DFT results

Crystal, Space group, System, measured, Method, Calculated band gap [eV]
rubidium lead chloride (RbPb₂Cl₅), P2₁/c, -, band gap = 4.83 eV (monoclinic), B3LYP, 4.8
alpha-chromia, -, r2SCAN+U relaxed structure, band gap = 3.4 eV, G₀W₀@HSE06 with spin-orbit coupling, 4.9
tetragonal barium molybdate, -, -, "optical gap = 4.5 eV (scheelite, powder, ball-milled 5 h at 500 rpm, crystallite size 24 nm, UV-Vis absorption)", HSEsol, 5.7
barium hexaboride (BaB₆), Pm3̄m, single point on the r2SCAN geometry, -, HISS, 0.6